DFT results

MS1 gives VN4 in P-1 (remark: not the ground state) a net magnetic moment μ of 0.45 μB/atom. DFT-PBEsol gives Mn2GeSe4 in I-42m (-2.4% uniaxial strain along [001]) a net magnetic moment μ of 0.00 μB/atom. rev-vdW-DF2+SOC gives MnFeSe2 in P-4m2 a net magnetic moment μ of 0.74 μB/atom. mBEEF predicts that trigonal CoMoW in P3m1, #156 has a net magnetic moment μ of 0.54 μB/atom. DFT (LDA) predicts that Ti7Te in Fm-3m (on the lattice of Zr7Te) has a net magnetic moment μ of 0.00 μB/atom. DFT-PBEsol predicts that Pd3CoPtNi5 in Pm (-1.5% biaxial strain in the (001) plane) has a net magnetic moment μ of 0.62 μB/atom. DD-r2SCANH predicts that trigonal Ni₂CdBr₆ in P3̄1m, #162 has a net magnetic moment μ of 0.44 μB/atom. LDA (VWN) predicts that tetragonal Al₄FeMn₃ in P4/mmm, #123 has a net magnetic moment μ of 0.75 μB/atom. DFT-PBEsol gives rhombohedral AlCo₄Hf₃ in R3̄m, #166 a net magnetic moment μ of 0.34 μB/atom. HSE06+D3(BJ) predicts that trigonal VTi₂S₂Se₄ in P3m1, #156 has a net magnetic moment μ of 0.11 μB/atom. DFT-PBEsol gives orthorhombic In₃Cr₂Hf₃ in Immm, #71 (spins alternating (010) planes) a net magnetic moment μ of 0.00 μB/atom. DFT-HSE06 predicts that monoclinic MnVSe₅ in P2₁/m, #11 has a net magnetic moment μ of 0.57 μB/atom. rMS-RPBEl predicts that NiPt2Cu3 in Pmmm has a net magnetic moment μ of 0.21 μB/atom. DFT-PBEsol gives trigonal CuGeF₆ in P3̄1c, #163 a net magnetic moment μ of 0.12 μB/atom. BEEF-vdW gives FeZn2 in I4/mmm (spins parallel) a net magnetic moment μ of 0.80 μB/atom. LDA+U+SOC gives orthorhombic AuCeOS in Cmme, #67 a net magnetic moment μ of 0.19 μB/atom. DFT-PBEsol gives cubic RuTlCsF₆ in F4̄3m, #216 a net magnetic moment μ of 0.22 μB/atom. DFT (LDA) predicts that Fe4NiGa2 in R-3m has a net magnetic moment μ of 1.16 μB/atom. DFT-r2SCAN predicts that orthorhombic Ni₂Co₃Ru in Amm2, #38 has a net magnetic moment μ of 1.26 μB/atom. r2SCAN-L predicts that cubic GaCo₄Fe₈Ge₃ in P4̄3m, #215 has a net magnetic moment μ of 1.34 μB/atom. DFT-PBEsol gives cubic manganese monogermanide in P2₁3, #198 (+2% biaxial strain in the (111) plane) a net magnetic moment μ of 0.96 μB/atom. Measurements on unstrained MnGe (cubic B20 (FeSi type), P213) find a saturation moment per atom of 1 μB (ceramic, high-field magnetisation). PBEsol+SOC gives tetragonal molybdenum(IV) oxide (remark: doubtful: the cells may differ in a second way, such as a distortion that only some of them made, so their differences needn't come from the stated change) a net magnetic moment μ of 0.64 μB/atom. DFT-r2SCAN gives trigonal PdCr₂Te₆ in P3̄1m, #162 a net magnetic moment μ of 0.58 μB/atom. HSE03 gives orthorhombic Pd₄Co₂Fe₃Mn in Pmm2, #25 a net magnetic moment μ of 1.94 μB/atom. DFT (LDA) predicts that cubic AlAgCoTa in F4̄3m, #216 (on the lattice of TaRuAgAl) has a net magnetic moment μ of 0.00 μB/atom. DFT-HSE06 predicts that tetragonal CrTi₄N₄ in I4/m, #87 (+3.6% biaxial strain in the (001) plane) has a net magnetic moment μ of 0.30 μB/atom. DFT-r2SCAN predicts that monoclinic Ni₃Pt₃Co₂ in Pm, #6 has a net magnetic moment μ of 0.93 μB/atom. SCAN gives trigonal Fe₅Ge in P3̄m1, #164 a net magnetic moment μ of 2.12 μB/atom. r2SCAN+SOC gives B2 iron monoaluminide (+1.5% shear strain between [001] and [110]) a net magnetic moment μ of 0.40 μB/atom. PBEsol+SOC predicts that tetragonal Ag₂NiPd₉ in P4/mmm, #123 (-3% biaxial strain in the (001) plane) (remark: doubtful: the k-mesh, or the interpolation on it, may be too coarse) has a net magnetic moment μ of 0.11 μB/atom. DFT (LDA) gives tetragonal ZnPt₄Fe in P4/mmm, #123 (-4.5% biaxial strain in the (001) plane) a net magnetic moment μ of 0.52 μB/atom. OFR2 gives monoclinic MnAsS₄ in C2/m, #12 (spins parallel) a net magnetic moment μ of 0.36 μB/atom.